Computed values

At the BLYP level, hcp Ru (P63/mmc) shows an electronic density of states near the Fermi level (within about 0.2 eV) of 0.899 states/eV per atom and a mean magnitude of the group velocity on the Fermi surface of 6.339 10⁵ m/s.
At the HSE06@PBE level, Al2GaYO6 (R32) shows a calculated Eg (direct) of 4.487 eV.
According to LDA, NiPdCo2As2 (P-62m) has a calculated energy gap of 0.00 eV.
At the PBE level, Ta2Si2CGe3 (Cmm2) shows an electronic density of states near the Fermi level (within about 0.4 eV) of 0.453 states/eV per atom.
At the PBE+D3(BJ) level, HfSSe (P3m1) ((0001) in-plane biaxial strain of +1%) shows a calculated Eg (direct) of 1.601 eV.
At the PBEsol level, HfVS4 (P-4m2) shows a volume per atom of 18.0 Å³ per atom.
According to LDA, HfCaO2F2 (R3m) (-0.8% uniaxial deformation along [11-20]) has a volume per atom of 11.6 Å³ per atom.
At the r2SCAN level, Ni3C (Pnma) (+2.4% uniaxial strain along [001]) shows a distance from Ni to its farthest first-shell neighbor of 1.982 Å and an average lateral strain of -0.810 %.
At the PBEsol level, Sn4As3 (R-3m) shows a cell parameter a of 4.084 Å, a lattice parameter c of 35.85 Å, a mass per unit volume of 6.729 g/cm³, an average nearest-neighbor distance ⟨dNN⟩ of 2.802 Å, a distance from tin to the closest atom in its first coordination shell of 2.763 Å and a distance from Sn to its farthest first-shell neighbor of 2.988 Å. Experiment gives Sn4As3 (R-3m) a = 4.09, c = 36.06 Å (laitakarite type).
According to vdW-DF, Pd3PtGe2Si2 (Pm) has a DOS at the Fermi level of 0.233 states/eV per atom.
At the TPSS level, Nb2Mo2CN3 (P3m1) shows a calculated energy gap of 0.00 eV.
At the r2SCAN level, BiNaSe2 (R-3m) (with the lattice vectors of AgBiSe2) shows an average nearest-neighbor distance ⟨dNN⟩ of 2.916 Å and a mean Na-site bond distance (CN = 6) of 2.913 Å.
At the LDA level, B4N3As (Pmm2) shows an electronic density of states near the Fermi level (within about 0.2 eV) of 0.046 states/eV per atom.
According to PET-OMat-S (machine-learned potential), rammelsbergite (nickel diarsenide) (Pnnm) (+1.2% uniaxial deformation along [010]) has a volume per atom of 16.7 Å³ per atom. When unstrained NiAs2 (Pnnm) is measured, the volume is 16.29 Å³/atom (diffraction).
At the PET-OMat-S+D3(BJ) (machine-learned potential) level, AlGaNP (P3m1) ((0001) in-plane biaxial strain of -1%) shows an E_strain of 1.927 meV per atom and an average in-plane normal stress (+ tensile, − compressive) of -2.091 GPa.
At the AM05 level, AlGaN2 (P3m1) (+1% uniaxial deformation along [1-100]) shows a hole effective mass mh* harmonically averaged over directions of 0.597 m0.